Computed values

Formula & Symmetry & Case & Functional & Result & measured \\
\hline
YbCl2 & P-3m1 & - & r²SCAN+D3(BJ) & V/N 27 Å3/atom & YbCl2 (Pbca): volume 25.61 Å³/atom (diffraction) \\
C$_4$H$_4$N$_2$O$_3$ & P$\bar{1}$, no. 2 & under 6 GPa pressure & HSE06+D3 & calculated energy band gap 3.4 eV & - \\
SrInAlF$_6$ & P312, no. 149 & - & r2SCAN & C44 7.95 GPa & - \\
V5Se4 & I4/m & +2.25% biaxial strain in the (001) plane, other dimensions held & PBEsol & ΔE vs. the undeformed cell 13.84 meV atom⁻¹; average in-plane stress (σ$_{xx}$ + σ$_{yy}$)/2 (tensile > 0) 6.218 GPa & - \\